We ran optB88-vdW on a (010) slab of Nb2TiCN2 (space group Imm2, orthorhombic) (d_slab = 8.7 Å) and found that its work function Φ is 3.35 eV.
When beta-AgLi (space group Pm-3m, cubic) is calculated with r2SCAN+D3(BJ), the ΔE_f is -0.18 eV atom⁻¹.
We ran DFT (PBEsol) on Li (space group Fm-3m) and found that its volume is 20.0 Å³/atom. Experiment gives it a volume of 21.35 Å³/atom (diffraction).
We ran DFT (PBEsol) on a Nb-on-Ta substitution (Nb_Ta) in Ta2Ba4O9 (space group P63/m, hexagonal) (1/4 substitution) and found that its unit cell dimension a is 6.045 angstrom, its length of lattice vector c is 16.45 angstrom, its mean dopant-site bond length (CN = 3) is 1.881 angstrom and its ΔV_atom/V_atom is -0.083 %.